{"compound": "Pd8As2P", "space_group": "C2/m", "method": "DFT-r2SCAN", "cell volume per atom [A^3/atom]": 15.1}
{"compound": "Mg3Pd4As", "space_group": "R-3m", "method": "DFT-r2SCAN", "cell volume per atom [A^3/atom]": 15.6}
{"compound": "RbPdH", "space_group": "Cmcm", "method": "DFT-r2SCAN", "cell volume per atom [A^3/atom]": 24.3}
{"compound": "CaNi2GeSi", "space_group": "I4mm", "method": "DFT-r2SCAN", "cell volume per atom [A^3/atom]": 15.7}
{"compound": "Ti2Te3", "space_group": "R-3c", "method": "r²SCAN+rVV10", "cell volume per atom [A^3/atom]": 25.8}
{"compound": "Rb4NaCuO2Se", "space_group": "P4/mmm", "method": "r²SCAN+rVV10", "cell volume per atom [A^3/atom]": 28.5}
{"compound": "TiPd5Ge", "space_group": "P4/mmm", "method": "DFT-r2SCAN", "cell volume per atom [A^3/atom]": 15.4}
{"compound": "LaCr4Al8", "space_group": "I4/mmm", "method": "DFT-r2SCAN", "cell volume per atom [A^3/atom]": 16.9}
{"compound": "TiPtCu4", "space_group": "F-43m", "method": "DFT-r2SCAN", "cell volume per atom [A^3/atom]": 12.7}
{"compound": "CuIn2", "space_group": "C2/c", "method": "DFT-r2SCAN", "cell volume per atom [A^3/atom]": 19.5}
{"compound": "BiSb9", "space_group": "Cm", "method": "r²SCAN+rVV10", "cell volume per atom [A^3/atom]": 31.2}
{"compound": "ZnFe(O2)F5", "space_group": "Imma", "method": "r²SCAN+U", "cell volume per atom [A^3/atom]": 13.6}
{"compound": "K2TiO2S", "space_group": "C2/c", "method": "DFT-r2SCAN", "cell volume per atom [A^3/atom]": 19.2}
{"compound": "MgCo3B2", "space_group": "P6422", "method": "DFT-r2SCAN", "cell volume per atom [A^3/atom]": 9.8}
{"compound": "Pd6As", "space_group": "P4/mmm", "method": "DFT-r2SCAN", "cell volume per atom [A^3/atom]": 15.6}
{"compound": "disilver dichromate", "space_group": "P-1", "method": "DFT-r2SCAN", "cell volume per atom [A^3/atom]": 13.7, "observed": "volume = 13.74 Å³/atom (diffraction)"}
{"compound": "Sr3Pt8Bi", "space_group": "R3m", "method": "DFT-r2SCAN", "cell volume per atom [A^3/atom]": 19.8}
{"compound": "LaRh3Sn2", "space_group": "P6mm", "method": "DFT-r2SCAN", "cell volume per atom [A^3/atom]": 20.3}
{"compound": "SrCuGa", "space_group": "P213", "method": "DFT-r2SCAN", "cell volume per atom [A^3/atom]": 23.6}
{"compound": "TiPdPt4", "space_group": "Cmmm", "method": "DFT-r2SCAN", "cell volume per atom [A^3/atom]": 15.1}
{"compound": "CaNi12P6", "space_group": "R-3m", "method": "DFT-r2SCAN", "cell volume per atom [A^3/atom]": 12.6}
{"compound": "WNi3Zn2", "space_group": "P4/mmm", "method": "DFT-r2SCAN", "cell volume per atom [A^3/atom]": 12.1}
{"compound": "Ga6AlSn", "space_group": "P4/mmm", "method": "DFT-r2SCAN", "cell volume per atom [A^3/atom]": 19.0}
{"compound": "BaMg2V2O8", "space_group": "R-3", "method": "DFT-r2SCAN", "cell volume per atom [A^3/atom]": 12.8, "observed": "BaMg2V2O8 (I41/acd): volume = 12.55 Å³/atom (diffraction)"}